Computed values

| Crystal | Symmetry | Case | Method | Remark | Result | measured |
|---|---|---|---|---|---|---|
| Ni1 Pt1 Si2 | #26 | (010) surface, film 5.9 angstroms in thickness | PBEsol | - | vacuum work function 4.67 eV | - |
| Ga1 In1 O3 | #148 | (0001) surface, film 19.1 angstroms in thickness | PBEsol | - | ionisation energy 6.25 eV | - |
| Al1 Cu1 | #12 | (100) surface, film 3.8 angstroms in thickness | r²SCAN | - | E_surf 1.40 J/m² | - |
| CoCu2 | I4/mmm | - | PBE | - | formation enthalpy 0.12 eV atom⁻¹ | - |
| ordered In0.75Ga0.25P0.75As0.25 | #160 | neutral P_Ga center, supercell size: 32 atoms | LDA | - | total magnetization of the cell 0.000 μ_B; highest spin moment of any atom 0.000 μ_B | - |
| Ba2 O6 Sn1 Zr1 | #123 | N_O center (next to 1 Sn and 1 Zr), sublattice concentration 1/24 | PBEsol | - | substitutional energy 5.29 eV | - |
| Mn1 Os1 Ti2 | #225 | - | PBE | doubtful | N(E) within ~0.4 eV of E_F 0.697 states/eV per atom; DOS spin polarization near E_F -38.83 % | - |
| o-HfO2 | #29 | (010) surface, film 10.0 angstroms in thickness | r²SCAN | - | calculated minimum direct energy gap 4.153 eV | bulk HfO2 (monoclinic, P21/c): smallest direct gap = 5.61 eV (powder, 300 K, diffuse reflectance) |
| GeCr2SiTe6 | R3 | sheet, 1 layer | rVV10 | - | magnetic moment per atom 0.60 μB/atom | - |
| ordered Hf0.5Ti0.5O2 | #113 | (001) surface, film 18.5 angstroms in thickness | revPBE | - | EA 2.35 eV | - |
| rock-salt LuBi | #225 | (001) surface, film 15.3 angstroms in thickness | r²SCAN | - | N(E) within ~0.2 eV of E_F 0.082 states/eV per atom | - |
| Ge2 Ir1 Ni1 Ru2 | #115 | - | PBE | - | formation enthalpy -0.03 eV atom⁻¹ | - |
| Si6 Ta2 Zr1 | #21 | - | r²SCAN | - | N(E) within ~0.2 eV of E_F 0.214 states/eV per atom | - |
| ordered Hf0.5Zr0.5GeO4 | #119 | In_Ge center (site 1 of 2), sublattice concentration 1/6 | LDA | doubtful: it includes the strain energy of another functional's geometry | substitutional energy 4.13 eV | - |
| Co1 Fe1 | #187 | - | LDA | doubtful: it includes the strain energy of another functional's geometry | formation enthalpy 0.00 eV atom⁻¹ | - |
| antiperovskite Sm3InN | - | - | PBE | - | magnetic moment per atom 3.44 μB/atom | - |